First-principles data

compound	symmetry	system	method	remark	result	experiment
Ru$_{2}$AgGe	P1	-	r2SCAN meta-GGA	-	formation energy -0.1 eV/atom	-
(0 0 1)-oriented Ca$_{4}$ScAsS$_{4}$ surface	P4/nmm	-	r2SCAN meta-GGA	-	work function 3.0 eV	-
Mn$_{2}$Ni$_{3}$Si$_{3}$	P2$_{1}$/m	-	r2SCAN meta-GGA	-	net magnetic moment 0.8 μB/atom	-
Mg$_{5}$I$_{2}$O$_{12}$	R$\bar{3}$	-	diffusion Monte Carlo on cohesion (with LDA's fixed nodes)	-	cohesive energy by diffusion Monte Carlo 3.98 eV per atom	-
Sc$_{3}$CoAs$_{2}$	Pnma	-	r2SCAN meta-GGA	-	volume 18 Å³/atom	-
BeMn$_{3}$O$_{4}$	Pmn2$_{1}$	-	r²SCAN+U	-	bulk modulus 139 GPa	-
silver diphosphide (AgP$_{2}$)	P2$_{1}$/c	-	r2SCAN meta-GGA	-	volume 19 Å³/atom	volume = 18.76 Å³/atom (diffraction)
FeCrF$_{7}$	I4/m	-	derived from the RPA on the spins' coupling (on r²SCAN+U's orbitals)	-	lead of the best antiparallel order over parallel spins by the RPA 47 meV per magnetic atom	-
Y$_{6}$ZnGe$_{2}$S$_{14}$	P3	-	HSE06 hybrid DFT	-	formation energy -1.7 eV/atom	-
GeV$_{2}$S$_{7}$	P$\bar{1}$	-	r²SCAN+rVV10	the magnetic order is undecided	net magnetic moment 0.0 μB/atom	-
Sr$_{2}$MnO$_{3}$	Pca2$_{1}$	-	r2SCAN meta-GGA	-	density 4.89 g/cm³; energy above competing phases 69 meV/atom; cohesive energy 5.15 eV/atom	-
manganese phosphide (MnP)	P6$_{3}$/mmc	-	r2SCAN meta-GGA	-	shear modulus 70 GPa; Young's modulus 166 GPa	-
Zr$_{2}$Ta$_{2}$Mn$_{3}$	I4/mmm	-	r2SCAN meta-GGA	-	largest atomic moment 3.17 μB; magnetisation 0.00 T; size of the spin polarisation at Fermi level 0.00 %	-
cuprous ferrite (CuFeO$_{2}$)	I4$_{1}$/amd	-	r²SCAN+U	-	net magnetic moment 0.0 μB/atom	CuFeO2 (delafossite, rhombohedral, R-3m): saturation moment per atom = 1.25 μB (powder, in a saturating field, 8 K, pulsed-field magnetization)
HfVPt$_{6}$	Fm$\bar{3}$m	double counting: fixed, bands: r2scan, kelvin: 600	r²SCAN+DMFT at 600 K with a fixed double counting, paramagnetic	-	paramagnet's gap by DMFT 0.0 eV; paramagnet's largest lasting local moment along one axis by DMFT 1.28 μB; largest instantaneous local moment along one axis by DMFT 2.16 μB	-
BaInNb$_{2}$N$_{5}$	Pna2$_{1}$	-	r2SCAN meta-GGA	-	density 5.34 g/cm³; energy above competing phases 74 meV/atom; cohesive energy 5.46 eV/atom	-
InVTe$_{3}$	R$\bar{3}$m	-	HSE06+D3	-	calculated band gap 0.9 eV	-
In2GeTe4	I-4	-	r²SCAN+rVV10	-	formation energy -0.2 eV/atom	-
FePdAl$_{2}$	Pm$\bar{3}$m	-	r2SCAN meta-GGA	-	bulk modulus 118 GPa	-
La$_{2}$AlSe$_{5}$	P2$_{1}$/c	-	r²SCAN+rVV10	-	volume 25 Å³/atom	-
Mn$_{11}$As$_{4}$Te$_{5}$	Cmme	-	r²SCAN+rVV10	-	volume 24 Å³/atom	-
Sc$_{6}$Si	P2$_{1}$	-	r2SCAN meta-GGA	-	density 3.07 g/cm³; energy above competing phases 61 meV/atom; cohesive energy 4.37 eV/atom; states at Fermi level 0.78 per eV per atom	-
Sb2Po2Te	R-3m	-	r²SCAN+rVV10	-	formation energy -0.1 eV/atom	-
PdSi$_{3}$	R$\bar{3}$m	-	r2SCAN meta-GGA	-	formation energy -0.1 eV/atom	-